Zn6SeS2Te3 (space group P31m) (ε_biax = -1.6% in the (0001) plane) was studied in Stillinger-Weber (force field), where its average volume per atom equals 24.3 Å³ per atom. Experimentally, MgSiO3 (Pnma) has a volume of 8.13 Å³/atom (diffraction). bridgmanite (magnesium metasilicate) was studied in PBE, where its average volume per atom equals 8.4 Å³ per atom. Within PBE+D3(BJ), ordered Hf0.5Zr0.5STe0.5Se0.5 (space group Pm) is found to have an average volume per atom of 24.6 Å³ per atom. Al4Cl7 (space group R-3m) (at 4 GPa) was studied in PET-MAD-S 1.6 (machine-learned potential), where its average volume per atom equals 23.2 Å³ per atom. Within r2SCAN, Na2La2Zr3O10 (space group I4/mmm) is found to have an average volume per atom of 14.6 Å³ per atom. AlIn3PAs3 (space group Pm) (at 6 GPa) was studied in PBE, where its average volume per atom equals 24.7 Å³ per atom. germanium(IV) selenide (space group P6222) was studied in PBE, where its average volume per atom equals 36.2 Å³ per atom. TlNaH2O2 (space group Pm) was studied in MACE-MPA-0 (machine-learned potential) (remark: doubtful: it relaxed to a cell whose proportions differ from the given one's by over 8%), where its average volume per atom equals 17.3 Å³ per atom. Na2Pb6BiSbO12 (space group R-3) was studied in SevenNet-l3i5 (machine-learned potential), where its average volume per atom equals 16.2 Å³ per atom. Within PBE, ordered Sc0.8In0.2N (space group R-3m) (ε_biax = -0.8% in the (0001) plane) is found to have an average volume per atom of 11.7 Å³ per atom. Within PBE, CrNiTe2 (space group P-3m1) is found to have an average volume per atom of 20.7 Å³ per atom. TiZrN2 (space group P4/mmm) was studied in PET-OMAD-S (machine-learned potential), where its average volume per atom equals 10.7 Å³ per atom. Within LDA, ordered Sc0.5In0.5N (space group R-3m) (ε_biax = -1.2% in the (0001) plane) is found to have an average volume per atom of 11.5 Å³ per atom. Ga2AlP3 (space group C222) (ε_biax = +3% in the (010) plane) was studied in PET-OMAD-S (machine-learned potential), where its average volume per atom equals 20.8 Å³ per atom. In the lab, Li2AgGe (R-3m) shows a volume of 15.20 Å³/atom (150 K, diffraction). Within PET-OMAD-S (machine-learned potential), Li2AgGe (space group Fm-3m) is found to have an average volume per atom of 14.5 Å³ per atom. ordered Sn0.375Ge0.375Si0.25 (space group Pmm2) was studied in PBEsol, where its average volume per atom equals 26.3 Å³ per atom. Within LDA, Mg2TiSiO6 (space group R3) (+1% [0001] uniaxial strain) is found to have an average volume per atom of 9.4 Å³ per atom. Within PET-OMat-S (machine-learned potential), ordered Hf0.5Zr0.5O2 (space group P-4m2) is found to have an average volume per atom of 11.4 Å³ per atom. Within PBEsol, VNbO4 (space group Cmmm) is found to have an average volume per atom of 10.8 Å³ per atom. Within PBE+D3(BJ), Li4CaN2 (space group I41/amd) (-2.4% biaxial strain in the (001) plane) is found to have an average volume per atom of 12.2 Å³ per atom. Within PBE, Ag3Bi2PS6 (space group P-3m1) is found to have an average volume per atom of 20.9 Å³ per atom. Within PBEsol, Co6Ag (space group P-3m1) is found to have an average volume per atom of 11.3 Å³ per atom. Au9Ag2CuIn3 (space group P3m1) (under 8 GPa pressure) was studied in rev-vdW-DF2, where its average volume per atom equals 18.9 Å³ per atom. Experimentally, YAlGe (Cmcm) has a volume of 20.31 Å³/atom (diffraction). Within PBEsol, YAlGe (space group Cmcm) is found to have an average volume per atom of 19.8 Å³ per atom.